[PET-OMAD-S+D3(BJ) (machine-learned potential)] PbSnBr6 (R3), sheet, 2 layers: cleavage energy = 0.29 J/m2
[PET-OMat-S (machine-learned potential)] Cs-Ba compound CsBa3 (Fm-3m): energy of mixing from Ba and Cs in the Im-3m structure = 144.0 meV/atom
[WC] ordered ZnS0.75Se0.25 (Pmm2), Bi substitutional on Se, 1 in 4 (remark: doubtful: the moment doesn't fit the electron count, so bands are partly filled on this k-mesh): net spin moment of the cell = 0.776 μB, largest spin moment on one atom = 0.340 μB
[PBE] InGaS3 (R3c), neutral Ga vacancy, 30-atom cell (remark: doubtful: the moment doesn't fit the electron count, so bands are partly filled on this k-mesh): net spin moment of the cell = 1.211 μB, largest spin moment on one atom = 0.102 μB
[SCAN] PbSO3 (P21/m), (010) surface, 10.6 Å film: electron affinity = 3.06 eV
[PBEsol] GeSi4C (P3m1), As substituting for Ge, 1 in 4: substitution energy = 0.22 eV
[LDA] hexagonal close-packed elemental ruthenium, (0001)-oriented surface, 6.4 Å film: surface energy = 3.11 J/m2
[PBE+D3(BJ)] Sr2NF, (11-20) film, about 8 Å thick ({110} on the underlying cubic axes), with Cl for the outermost F: ionization potential = 2.38 eV
[PBEsol] In2Al3GaN6 (indium aluminum gallium nitride) (P1): bulk modulus = 176 GPa
[LDA] ordered In0.5Al0.5P (R3m), (11-20)-oriented surface, 8.0 Å film: electron affinity = 4.39 eV
[PBE] Ni-Cu compound Ni2Cu3, (001)-oriented film, about 13 Å thick ({110} on the underlying cubic axes), with Ir for the outermost Ni: mean distance to the nearest neighbour = 2.508 Å, height between the outermost atoms = 11.62 Å, distance from a replaced site to the nearest atom of the rest of the film = 2.566 Å
[PBE] ZrTiSi2 (Pmn21), (100) surface, 3.7 Å film: surface energy = 1.88 J/m2
[MACE-MPA-0 (machine-learned potential)] BaTiNi2Sb2 (R3m): bulk modulus = 66 GPa
[r2SCAN+D3(BJ)] stannic sulfide (I-42d) (remark: doubtful: it includes the strain energy of another functional's geometry): formation energy = -0.48 eV/atom [measured: SnS2 (P-3m1): formation enthalpy -40 kcal/mol (298 K)]
[PBEsol] anhydrite (CaSO4) (Cmcm), (100) surface, 7.0 Å film: surface energy = 0.26 J/m2
[PBEsol] CuScSe2 (copper scandium selenide) (I-42d), (110)-oriented surface, 6.0 Å film: surface energy = 0.38 J/m2
[LDA] PdNb2O3S3 (Cm), freestanding sheet, 1 layer (remark: doubtful: it includes the strain energy of another functional's geometry): formation energy = -1.62 eV/atom
[r2SCAN] ThGeSe (I4/mmm), neutral missing Se atom, 30-atom cell: mean outward shift of the defect site's first shell of neighbours = 0.016 Å, largest shift of a host atom = 0.062 Å
[PBEsol] NiAs-type IrSn (P63/mmc), (10-10) surface, 3.5 Å film: work function = 4.66 eV
[PBEsol] Y2PCl3 (P4/mmm), neutral missing P atom, 24-atom cell, from the pure elements: formation energy = 1.71 eV
[PBE] ordered Ta0.5Nb0.5N (P-6m2), (11-20)-oriented surface, 6.0 Å film: density of states within about 0.2 eV of the Fermi level = 0.609 states/eV per atom
[PBE] rhombohedral lanthanum oxide fluoride (R-3m), (11-20)-oriented surface, 6.0 Å film: electron affinity = 1.15 eV
[PBEsol] Ru-Ni-Al compound Ru2NiAl3 (Cmmm), (010)-oriented surface, 12.3 Å film: work function = 4.87 eV
[LDA] Ni4InSb (P-6m2): lattice constant a = 4.191 Å, lattice constant c = 5.135 Å, density = 10.02 g/cm³, mean distance to the nearest neighbour = 2.467 Å, shortest distance between two atoms = 2.419 Å
[HSEsol] CaSeO4 (I41/a), neutral Se vacancy, 24-atom cell: calculated gap between filled and empty levels = 2.498 eV, net spin moment of the cell = 2 μB, largest spin moment on one atom = 0.370 μB
[HSEsol] ordered In0.5Ga0.5Sb (P3m1), (11-20)-oriented surface, 6.7 Å film: ionization potential = 5.35 eV
[PBEsol] Pt-Ni-Al compound PtNi3Al4 (R3), Ga substitutional on Al (next to 6 Al, 6 Ni and 1 Pt), 12.5% Ga (remark: doubtful): density of states within about 0.4 eV of the Fermi level = 0.264 states/eV per atom
[PBE+D3(BJ)] VSSe (P6_3mc), As substitutional on S, 1 in 8: density of states within about 0.4 eV of the Fermi level = 0.650 states/eV per atom, spin polarisation near the Fermi level = 1.00 %, largest spin moment on one atom = 0.310 μB
[r2SCAN] MoPt2-type VNi2, (010)-oriented surface, 8.8 Å film: calculated band gap = 0.00 eV
[WC] niobium(II) sulfide (P-6m2), (11-20)-oriented surface, 8.2 Å film: work function = 4.08 eV
[rev-vdW-DF2] Pb3SiC2 (P3m1), freestanding sheet, 1 layer: mean distance to the nearest neighbour = 2.258 Å, height between the outermost atoms = 9.042 Å, lattice constant a = 3.378 Å
[r2SCAN] copper germanium selenide (Cc), (010)-oriented surface, 11.9 Å film: calculated band gap = 0.31 eV [measured: bulk Cu2GeSe3 (Cc): band gap 0.81 eV (300 K, optical absorption edge)]